Simulation summary

Ca4PTe2Cl (space group I4/mmm, No. 139) by GLLB-SC → calculated Eg 3.6 eV
Al7P3As4 (space group R3m, No. 160), on the lattice of Ga7P3As4 by HISS → calculated Eg 2.2 eV
In3GaAlAs5 (space group Cm, No. 8) by hybrid DFT (HSE06) → calculated Eg 0.9 eV
Ag2Zn2AlGaTe6 (space group P1, No. 1) by MN12-L → calculated Eg 0.5 eV
InGaNAs (space group R3m, No. 160), -3% biaxial strain in the (0001) plane, other dimensions held by DFT-PBEsol → calculated Eg 0.0 eV
GaAl2NAs2 (space group Cm, No. 8) by AM05 → calculated Eg 0.0 eV
NbTi3C2N2 (space group I4/mmm, No. 139), on the lattice of HfTi3C2N2 by hybrid DFT (HSE06) → calculated Eg 0.0 eV
Ba2IrO4 (space group I4/mmm, No. 139), -1.5% uniaxial strain along [110] by hybrid DFT (HSE06) → calculated Eg 0.0 eV [experimental value: Ba2IrO4 (I4/mmm): band gap 0.11 eV (film, 295 K, optical absorption edge)]
TaRhP (space group P-62m, No. 189) by hybrid DFT (HSE06) → calculated Eg 0.0 eV [experimental value: TaRhP (C37 (Co2Si type), Pnma): band gap 0 eV (a metal, no gap)]
V2Al3 (space group P4/m, No. 83), on the lattice of Ti2Al3 by DFT-PBEsol → calculated Eg 0.0 eV
PbAgO2 (space group P4/mmm, No. 123) by OFR2 → calculated Eg 0.0 eV
Pb4SSe2Te (space group P4/mmm), +1% biaxial strain in the (001) plane, other dimensions held by hybrid DFT (HSE06) → calculated Eg 0.6 eV